Calculated properties

With optB88-vdW, we obtain for TiPbCO in P3m1 a mean atomic volume of 16.8 Å³ per atom.
Calculations on PdLi3 in I4/mmm (constrained to the Li3In lattice) with PBEsol yield a mean density of states in a window of roughly ±0.2 eV centred on EF of 0.317 states/eV per atom, a ⟨vF⟩ of 6.437 10⁵ m/s, an elastic stiffness constant C11 of 15.34 GPa, an elastic stiffness constant C12 of 17.16 GPa, an elastic stiffness constant C13 of 8.41 GPa and an elastic stiffness constant C33 of 21.36 GPa.
Calculations on Hg3SeTe2 in I-4m2 with PET-OMat-S (machine-learned potential) yield a mean atomic volume of 34.8 Å³ per atom.
With HSEsol, we obtain for Hg2NBr in R3m (at 2 GPa) a calculated energy gap of 0.00 eV.
With GFN1-xTB (tight binding), we obtain for Al5NP4 in Imm2 (ε_[010] = -0.8%, uniaxial) a mean atomic volume of 19.5 Å³ per atom.
Calculations on BiPb2AsS6 in C2/m with RPBE yield a mean density of states in a window of roughly ±0.2 eV centred on EF of 0.688 states/eV per atom.
With PET-MAD-S 1.6 (machine-learned potential), we obtain for CuLaPCl in R3m a formation energy per atom of -1.07 eV per atom.
Calculations on ZnCdS2 in P-4m2 with PBEsol yield an elastic stiffness constant C33 of 92.76 GPa, an elastic stiffness constant C44 of 34.30 GPa, a Hill-averaged Poisson ratio of 0.344, a vL (polycrystal) of 4.718 km s⁻¹, a shear sound speed (polycrystalline) of 2.302 km s⁻¹ and a Debye temperature (elastic) of 275.7 K.
Calculations on ZnSn4S5 in I4/mmm (at 4.5 gigapascals) with r²SCAN+rVV10 yield a (V − V0)/V0 of -9.070 %.
With PBE+D3(BJ), we obtain for hexagonal GaTe in P63/mmc a mean atomic volume of 29.9 Å³ per atom. Experimentally, GaTe (C2/m) has a volume of 29.94 Å³/atom (diffraction).
Calculations on Cd2SSe in P-4m2 (biaxially strained by +4.5% in the (001) plane) with GW (G0W0 from LDA) yield a calculated minimum direct energy gap of 1.289 eV.
Calculations on Mn2PCl in P3m1 with LDA (remark: doubtful) yield a mean density of states in a window of roughly ±0.2 eV centred on EF of 0.426 states/eV per atom and an electron spin polarization in an energy window around EF of -22.95 %.
With HSE06, we obtain for a two-dimensional (2D) nanosheet of GaInSSe (remark: doubtful) a conduction band minimum below the vacuum level of 4.31 eV.
With Tersoff (force field), we obtain for GeSi3 in P2/m (under biaxial strain of +2.4% in the (001) plane, other dimensions fixed) an E(ε) − E(0) of 15.65 meV atom⁻¹ and a mean in-plane normal stress in the tension-positive convention of 4.806 GPa.
Calculations on AlBiSc2O6 in R3 with LDA yield a formation energy per atom of -3.17 eV per atom.
Calculations on SnNi2Au in Fm-3m with SevenNet-l3i5 (machine-learned potential) yield a formation energy per atom of -0.11 eV per atom.